Simulation summary

Mg-Cd-Ag compound MgCd3Ag4 (Im-3m) / PET-OMAD-S (machine-learned potential) / formation energy per atom -0.12 eV/atom
cristobalite-type BAsO4 (I-4), P = 3 GPa / r2SCAN / electron effective mass m* 0.63 m_0
B2 AuZn (Pm-3m) / PBEsol / formation energy per atom -0.23 eV/atom [experimental value: formation enthalpy = -46.1 kJ/mol, or -0.239 eV/atom (298 K)]
BeZnS2 (beryllium zinc sulfide) (P3m1), +3% axial strain in the [0001] direction / PET-OMAD-S (machine-learned potential) / strain energy 7.775 meV atom⁻¹ / σ (uniaxial, tension positive) 4.914 GPa
ScInAl2N4 (scandium indium aluminum nitride) (R3m) / PBEsol on HSE06 bands with spin–orbit coupling / directionally averaged electron mobility at room temperature 150.1 cm2/V·s / μn (⊥ c, T = 300 K) 164.9 cm2/V·s / electron mobility μe in the c direction at room temperature 120.5 cm2/V·s / hole mobility μh at room temperature (averaged over directions) 91.47 cm2/V·s / basal-plane hole mobility at room temperature 41.94 cm2/V·s / hole mobility parallel to c at room temperature 190.5 cm2/V·s
A15 Nb3Au / PBEsol / a 5.174 Å / volumetric mass density 11.40 g/cc / average nearest-neighbour interatomic distance 2.663 Å [experimental value: a = 5.203 Å]
zinc-blende BP, -0.75% axial strain in the [111] direction / PBEsol / calculated Eg 1.05 eV [experimental value: unstrained BP (F-43m): band gap = 2.1 eV]
Hf2ZrC2N (I4mm) / PET-OMAD-S (machine-learned potential) / formation energy per atom -1.36 eV/atom
W3Mo2 (R-3m) / PBEsol / volume per atom 15.6 Å^3/atom
Ti2NbVN4 (Cmmm) / PBEsol (remark: without LO-TO splitting) / ω_max(Γ) 605 cm-1
BeCdZnTe3 (beryllium cadmium zinc telluride) (P3m1) / PBEsol / compression modulus 49 GPa
Ti-Nb-Al compound Ti2NbAl5 (P4/mmm) / PBEsol (remark: doubtful) / electron-phonon interaction constant lambda 0.223
B2PSb (R3m), +3% biaxial strain in the (0001) plane / PBEsol / volume per atom 15.4 Å^3/atom
Y4BiAs3 (yttrium bismuth arsenide) (Pm-3m) / PBEsol (remark: doubtful: the k-mesh, or the interpolation on it, may be too coarse) / average linear CTE at room temperature 10.75 ppm/K / Grüneisen coefficient at a temperature of 300 K 1.554
InAl2P2Sb (I-4m2) / PBEsol / shear sound speed (polycrystalline) 2.974 km s⁻¹ / elastic Debye temperature θD 338.2 K
NaSbSe2 (R-3m) / PET-OMAD-S (machine-learned potential) / volume per atom 25.4 Å^3/atom
wurtzite CdSe (P63mc) / HSE06@PBE / calculated Eg 1.45 eV [experimental value: band gap = 1.74 eV (α, 298 K)]
wurtzite BN / GFN1-xTB (tight binding) / volume per atom 5.9 Å^3/atom [experimental value: BN (F-43m): volume = 5.91 Å³/atom (diffraction)]
cubic ZnTe, biaxial ε∥ = -1%, (110) plane / PBEsol / compression modulus 55 GPa [experimental value: unstrained ZnTe (F-43m): bulk modulus = 51 GPa]
AlB2-type MgB2 (P6/mmm), -1% axial strain in the [11-20] direction / r2SCAN / volume per atom 9.5 Å^3/atom [experimental value: unstrained MgB2 (P6/mmm): volume = 9.68 Å³/atom (diffraction)]
cubic SrCl2, biaxial ε∥ = +0.5%, (110) plane / PBE+D3(BJ) / strain energy 0.252 meV atom⁻¹ / average in-plane stress (tensile positive) 0.273 GPa
B2 IrAl (Pm-3m) / PBEsol (remark: doubtful) / density of states within about 0.2 eV of the Fermi energy 0.234 states/eV per atom
SnSi7 (tin silicide) (P-4m2) / GFN1-xTB (tight binding) / volume per atom 23.0 Å^3/atom
sphalerite-type CdTe / PBE+D3 / hole effective mass (harmonic mean over directions) 0.154 m_0 [experimental value: hole mass = 0.66 m_e (zincblende)]